First-principles data

Crystal  Symmetry  System  Theory  Remark  Result  lab value
CoZnSr3O6  R-3c, No. 167  -  r2SCAN+U  -  V/N 13 Å³ per atom  volume = 13.04 Å³/atom (295 K, diffraction)
CdK4SF4  I4/mmm, No. 139  -  derived from G₀W₀@HSE06  -  E_g(G0W0) − E_g(HSE06) 0.92 eV  -
Mn3ScSi  P4/nmm, No. 129  -  DFT-r2SCAN  -  maximum atomic magnetic moment μ_max 3.68 μ_B; magnetization 0.00 T; absolute DOS spin polarization at E_F 0.00 %  -
ZnAgCoMoVSi  P1, No. 1  -  DFT-r2SCAN  -  maximum atomic magnetic moment μ_max 1.39 μ_B; ferromagnetic stabilization energy relative to the lowest competing magnetic order -7 meV per magnetic atom  -
Cr5S6  C2/m, No. 12  -  DFT-r2SCAN  -  ρ 4.05 g/cm^3; signed distance to the hull of all other phases (positive above) 7 meV per atom; atomisation energy per atom 4.17 eV per atom; Fermi-level density of states 0.32 per eV per atom  Cr5S6 (trigonal, P-31c): density = 4.26 g/cm³
Ga2Mg2AgNOF12  Cm, No. 8  -  DFT-r2SCAN  -  shear modulus μ 35 GPa; Young's modulus E 88 GPa  -
ThLaCaB3N6  P-1, No. 2  -  the Wannier-Mott model (on r2SCAN's masses and permittivity)  by the Wannier-Mott model  theoretical exciton binding energy included in the optical gap 0.23 eV  -
PtSe2  Pbcn, No. 60  spin polarisation off  r2SCAN+rVV10  -  ρ 9.40 g/cm^3; atomisation energy per atom 4.06 eV per atom; Fermi-level density of states 0.564 per eV per atom  PtSe2 (P-3m1): density = 9.53 g/cm³